Ce3AlN (Pm-3m)
functional: AM05
V/N: 21.9 Å³/atom

anatase titanium dioxide (I4$_1$/amd), -2% isotropic strain within the (100) plane
functional: PBEsol
V/N: 11.1 Å³/atom
experimental value: unstrained TiO2 (I41/amd): volume = 11.36 Å³/atom (diffraction)